DFT results

Crystal, Symmetry, Method, B0 [GPa], expt.
GeSi2, No. 164, GFN1-xTB (tight binding), 81, -
tungsten titanium vanadium oxide (WTiV2O8), No. 12, PET-OMat-S (machine-learned potential), 196, -
Ca3In2 intermetallic, No. 127, DFT (PBE), 30, -
Cd2SnGeO6, No. 146, MACE-MPA-0 (machine-learned potential), 133, -
CsCl-type NiAl, -, EAM (force field), 100, bulk modulus 158 GPa
Cd5HgS3Se3, P3m1, MACE-MPA-0 (machine-learned potential), 44, -
ordered TiSi0.25Ge0.75, No. 8, MACE-MPA-0 (machine-learned potential), 106, -
Pd3Ru intermetallic, No. 221, DFT (PBEsol), 238, -